crystal; symmetry; system; measured; method; remark; result
Re2Se3Te; P3m1; -; -; PBE+D3(BJ); -; "mass density 9.956 g/cm³; average nearest-neighbor distance 2.550 angstrom; unit-cell edge length a 3.325 angstrom; unit-cell edge length c 12.84 angstrom; mean bond length between the Re site and its 6 nearest neighbours 2.573 angstrom"
Ti2Ni2InP; R3m; -; -; HSEsol; -; computed E_g (direct) 0.353 eV
YAlN2; P3m1; -; -; optB88-vdW; -; "elastic constant C13 104.7 GPa; elastic constant C33 206.5 GPa; elastic constant C44 27.71 GPa; Poisson's ratio from the Hill-averaged bulk and shear moduli 0.359; polycrystalline longitudinal sound velocity 6.663 km s⁻¹; v_t (polycrystal) 3.122 km s⁻¹"
BiGaO3; R-3c; -; -; HSE06@PBE; -; computed E_g (direct) 3.702 eV
HfWTi2O8; Pmmm; -; -; MACE-MPA-0 (machine-learned potential); -; V/N 11.7 Å^3/atom
Ga2PSb; R-3m; fixed In2PSb cell; -; GGA-PBEsol; doubtful; "density of states at the Fermi energy 0.555 states/eV per atom; ⟨v_F⟩ 9.655 10⁵ m/s"
Li4CoF7; F-43m; biaxial ε_∥ = +0.75%, (001) plane; -; GGA-PBE; doubtful; net spin moment 0.33 μB/atom
TaNbSe8; P422; -; -; PET-OMAD-S (machine-learned potential); -; V/N 22.0 Å^3/atom
Pb6HgZnSe8; P2/m; biaxial ε_∥ = +2.4%, (001) plane; -; GGA-PBE; -; m_e* 0.21 m_0
Ti3Mo5N8; Pmm2; -; -; PET-MAD-S 1.6 (machine-learned potential); -; "shear modulus (VRH average) 171.5 GPa; polycrystalline Young's modulus (Hill) 416.4 GPa; Poisson's ratio from the Hill-averaged bulk and shear moduli 0.214; polycrystalline longitudinal sound velocity 7.832 km s⁻¹; v_t (polycrystal) 4.724 km s⁻¹; Debye temperature Θ_D from the average sound velocity 723.4 K"
RbCuAlN2; P-4m2; -; -; PET-OMat-S (machine-learned potential); without LO-TO splitting; highest phonon wavenumber at q = 0 (without LO–TO splitting) 578 cm⁻¹
V2O5; I4/mmm; -; V2O5 (Pmmn): volume 12.80 Å³/atom (292 K, diffraction); PW91; -; V/N 15.6 Å^3/atom
Mg4SeTe3; P3m1; under biaxial strain of +1.5% in the (0001) plane, other dimensions fixed; -; HSE06@PBE; -; computed energy gap 2.65 eV
GaAlAsSb; R3m; biaxial ε_∥ = +1%, (0001) plane; -; GGA-PBE; -; "strain-induced change in total energy 1.936 meV/atom; average in-plane normal stress (+ tensile, − compressive) 1.217 GPa"
Sc2AgSnN4; P-6m2; -; -; PET-MAD-S 1.6 (machine-learned potential); -; formation enthalpy -0.70 eV per atom
PtRuNi2Si4; Pm; -; -; MACE-MPA-0 (machine-learned potential); -; V/N 13.4 Å^3/atom